Computed values

| compound | space group | system | theory | remark | result | observed |
|---|---|---|---|---|---|---|
| HfNbNi | Ima2, No. 46 | - | PBEsol | - | electronic density of states near the Fermi level (within about 0.2 eV) 1.001 states/eV per atom; arithmetic mean of the Voigt and Reuss shear moduli 47.53 GPa; modulus of elasticity (Hill average) 130.7 GPa; Drude plasma energy ħω_p averaged over directions 3.550 eV; direction-averaged ρλ 12.03 10⁻¹⁶ Ω m²; polycrystalline Poisson's ratio ν (Hill average) 0.375 | - |
| Cu2ZnGeSe3Te | Cm, No. 8 | - | r²SCAN | - | atomic volume 23.1 Å^3/atom | - |
| Li4S3OH4 | Pm | - | MACE-MPA-0 (machine-learned potential) | doubtful: the cell and its end members may not have kept one structure | mixing enthalpy with respect to Ama2 LiOH and Ama2 LiSH 37.18 meV per atom | - |
| CdMg3TeSSe2 | Amm2, No. 38 | - | PBEsol | - | atomic volume 27.2 Å^3/atom | - |
| I8BrCl3 | P1, No. 1 | - | PET-OMAD-S+D3(BJ) (machine-learned potential) | - | arithmetic mean of the Voigt and Reuss shear moduli 5.74 GPa; modulus of elasticity (Hill average) 14.86 GPa; ω_max(Γ) of the simulation cell 309.8 cm-1; mixing enthalpy with respect to P1 I2Br and P1 I2Cl 3.901 meV per atom; polycrystalline Poisson's ratio ν (Hill average) 0.294 | - |
| Ba2Te2SeS | P1 | - | PBEsol | - | minimum optical phonon frequency ω_min at the Γ point (imaginary modes negative) 30.19 cm-1 | - |
| Ba2RuH6 | Fm-3m, No. 225 | - | HSE06 | - | theoretical electronic band gap 3.15 eV | - |
| Al4PAs3 | Pmm2, No. 25 | - | GFN1-xTB (tight binding) | - | arithmetic mean of the Voigt and Reuss shear moduli 30.48 GPa; modulus of elasticity (Hill average) 79.65 GPa; polycrystalline Poisson's ratio ν (Hill average) 0.306; empirically predicted hardness HV 4.603 GPa; longitudinal sound velocity vl (polycrystalline) 5.583 km/s; polycrystalline transverse sound velocity 2.950 km/s | - |
| tetragonal BiOBr | P4/nmm, No. 129 | - | HSE06+D3(BJ) | - | ω_max(Γ) of the simulation cell 500.2 cm-1 | - |
| BaSrCa2Zn | P4/mmm, No. 123 | - | HSE12 | - | theoretical electronic band gap 0.00 eV | - |
| CdInGaSnAs4 | I-4, No. 82 | - | HSE06 | - | theoretical electronic band gap 0.47 eV | - |
| CsRbNa2Se2 | P4mm, No. 99 | - | LDA | - | theoretical electronic band gap 1.72 eV | - |
| ScNb2B4 | Immm | - | PET-OMAD-S (machine-learned potential) | - | formation energy from the elements -0.88 eV per atom | - |
| Mg3Cd5S5Te3 | P3m1, No. 156 | - | r²SCAN | - | hole effective mass mh* harmonically averaged over directions 0.363 mₑ | - |
| NaPrSe2 | R-3m, No. 166 | - | PBEsol | - | theoretical electronic band gap 0.00 eV | - |
| 1T-TaS2 | - | - | LDA | - | atomic volume 17.7 Å^3/atom | TaS2 (Fmm2): volume 35.06 Å³/atom (diffraction) |
| CaFe2Si2 | Fmmm, No. 69 | - | PBEsol+DMFT | - | highest long-lived on-site d-electron moment in the paramagnetic (PM) phase 1.169 Bohr magnetons; largest equal-time local magnetic moment of any d shell 2.022 Bohr magnetons; ratio of the quasiparticle effective mass to the band mass 2.584 | - |
| W2OF8 | C2/m, No. 12 | - | r²SCAN+rVV10 | without LO-TO splitting | highest phonon wavenumber at q = 0 (without LO–TO splitting) 857 cm-1 | - |
| SrMnGe | P4/nmm | +2% uniaxial strain along [001], other dimensions held | WC | - | magnetic moment per atom 0.72 μB/atom | - |
| Ti2Co | I4/mmm, No. 139 | at 8 GPa | r²SCAN | - | electronic density of states near the Fermi level (within about 0.2 eV) 0.737 states/eV per atom; Fermi-surface average of vF 3.538 10⁵ m/s; spin polarisation of the electronic states near the Fermi level -0.16 %; highest spin moment of any atom 1.134 Bohr magnetons | - |
| WSiO4 | I41md, No. 109 | - | PBEsol | - | atomic volume 9.4 Å^3/atom | - |
| CsCd2GaSe4 | I-42m, No. 121 | - | r²SCAN+D3(BJ)-ATM | - | formation energy from the elements -0.83 eV per atom | - |
| MgZn5S5Se | P3m1, No. 156 | on the lattice of CdZn5S5Se | CAM-B3LYP | - | theoretical smallest valence-to-conduction band gap at the same k-point 5.465 eV | - |
| BaSrH3I | C2/m | - | HISS+SOC | - | theoretical smallest valence-to-conduction band gap at the same k-point 3.495 eV | - |